According to DFT (LDA), YCuS2 in P3m1 has a K0 of 94 GPa.
According to SCAN, ZrVSe3Te in P3m1 has a calculated band gap Eg of 0.00 eV.
According to PET-OMat-S (machine-learned potential), MgPb2SnSe4 in C2/m (at 2 gigapascals) (remark: without LO-TO splitting) has a highest Γ-point phonon frequency of 198 cm⁻¹.
According to DFT-r2SCAN, InCu in Cmcm has a density of 8.475 g/cm³, an average nearest-neighbor distance ⟨dNN⟩ of 2.613 angstrom, a unit-cell edge length c of 4.167 angstrom and a ⟨d⟩ from the In site to its 7 NNs of 2.781 angstrom.
At the WC level, YAl2Ga2 in I4/mmm shows a calculated band gap Eg of 0.00 eV.
According to DFT-PBEsol, K3NaTe4O10 in Pm (remark: without LO-TO splitting) has a highest Γ-point phonon frequency of 801 cm⁻¹.
According to SCAN, TiC in P-6m2 has a V/N of 10.7 Å³ per atom. Experiment gives TiC (Fm-3m) a volume of 10.13 Å³/atom (diffraction).
At the GFN1-xTB (tight binding) level, Ga3BP4 in R3m (uniaxial strain ∥ [0001]: +2%) shows an energy relative to the unstrained structure of 3.705 meV/atom and a uniaxial stress (tension positive) of 2.958 GPa.
At the PET-OMAD-S+D3(BJ) (machine-learned potential) level, Mg2CdZnSe4 in Amm2 shows a G_VRH of 15.22 GPa, a Hill-averaged Young's modulus of 41.75 GPa, a Hill-averaged Poisson ratio of 0.372, a speed of sound (longitudinal, polycrystalline) of 4.054 km s⁻¹, a polycrystalline shear wave velocity of 1.832 km s⁻¹ and a θD from the mean sound velocity of 210.8 K.
According to PET-OMat-S (machine-learned potential), Mo2SnN in R3m (remark: doubtful: the cell is unstable against strain in DFT) has an elastic constant C11 of 167.3 GPa, an elastic constant C12 of 122.5 GPa, an elastic constant C13 of 100.9 GPa, an elastic constant C33 of 194.0 GPa and an elastic constant C44 of 10.87 GPa.
At the DFT-PBEsol level, hexagonal vanadium diboride shows an enthalpy of formation of -0.80 eV atom⁻¹. Experiment gives it a formation enthalpy of -203.76 kJ/mol (298 K).
At the BEEF-vdW level, TiCu3 in Pm-3m shows a V/N of 13.8 Å³ per atom.